1. monoclinic Hf4Al2SiGe3 [Cm]: r2SCAN meta-GGA density 9.690 g/cm³, mean distance to the nearest neighbour 2.615 Å, lattice constant a 6.973 Å, lattice constant b 7.785 Å, lattice constant c 6.967 Å, β of the conventional cell 113.2 °
2. tetragonal CsNaCdSe2 [I-4m2], on the lattice of CsNaCdS2: BLYP theoretical smallest direct gap 1.340 eV
3. trigonal Ti4V2CN5 [P3m1]: GGA-PBEsol formation energy -1.42 eV per atom
4. rhombohedral MgCdSSe [R3m], -2.25% biaxial strain in the (0001) plane: HSE06 hybrid DFT theoretical band gap 2.25 eV
5. trigonal Na3AgLi2Sb2 [P3m1]: r2SCAN+D3(BJ) (remark: doubtful: the cell and its end members may not have kept one structure) energy of mixing from Na2LiSb and Ag2LiSb in the P63/mmc structure 5.419 meV/atom
6. orthorhombic Au3Al [Immm]: HISS volume 16.7 Å³ per atom
7. triclinic In2Se5S [P1]: optB86b-vdW (remark: doubtful) hole mass (harmonic mean over directions) 0.892 m_e
8. rhombohedral RbAg2RhF6 [R-3]: r2SCAN+D3(BJ)-ATM+SOC formation energy -1.81 eV per atom
9. stannite Cu2ZnSiTe4, -1.2% biaxial strain in the (100) plane: GGA-PBEsol lowest optical phonon at the zone centre (negative if imaginary) 49.94 cm⁻¹
10. monoclinic Zn4S2SeTe [Cm]: r2SCAN meta-GGA hole mass (harmonic mean over directions) 0.373 m_e, shear modulus (Hill average) 30.04 GPa, Young's modulus (Hill average) 78.07 GPa, Poisson's ratio (Hill average) 0.300, longitudinal speed of sound in a polycrystal 4.623 km/s
11. Y3Sc2GaN6 [C2/m]: r2SCAN meta-GGA volume 12.8 Å³ per atom
12. orthorhombic gallium(III) sulfide [Imm2]: PET-OMAD-S (machine-learned potential) (remark: without LO-TO splitting) highest zone-center phonon frequency 389 cm⁻¹ [experimental value: Ga2S3 (Cc): highest zone-centre phonon = 407 cm⁻¹ (powder, Raman scattering)]